crystal  space group  case  theory  volume [Å³ per atom]  measured
SrZnSi  Pnma  -  r²SCAN  22.1  -
GeTeF6  R-3  P = 15 GPa  CHGNet 0.3.0 (machine-learned potential)  11.8  -
MgSc2Se2Te2  C2  -  PET-MAD-S 1.6 (machine-learned potential)  33.2  -
Ti7C2N5  C2/m  -  LDA  9.3  -
Cs2TiCl4IBr  I4mm  -  MACE-MPA-0 (machine-learned potential)  36.9  -
hexagonal WO3  P6/mmm  -1% (11-20) biaxial strain  LDA  14.5  unstrained WO3 (P6/mmm): volume 14.99 Å³/atom (diffraction)
FeCo2PdN  P4/mmm  -  PET-OMat-S (machine-learned potential)  11.1  -
Ni8N  Fm-3m  +0.5% [001] uniaxial strain  GGA-PBEsol  10.0  -
PbHg2Zn3Se6  Pmm2  -  r²SCAN  27.3  -
In2Al5As4P3  R3m  P = 2 GPa  GFN1-xTB (tight binding)  22.1  -
kagome FeGe  -  +0.8% [11-20] uniaxial strain  GGA-PBEsol  13.9  unstrained FeGe (P213): volume 12.89 Å³/atom (diffraction)
MgCd2Hg2Te5  I-4m2  -1% [001] uniaxial strain  PET-MAD-S 1.6 (machine-learned potential)  35.0  -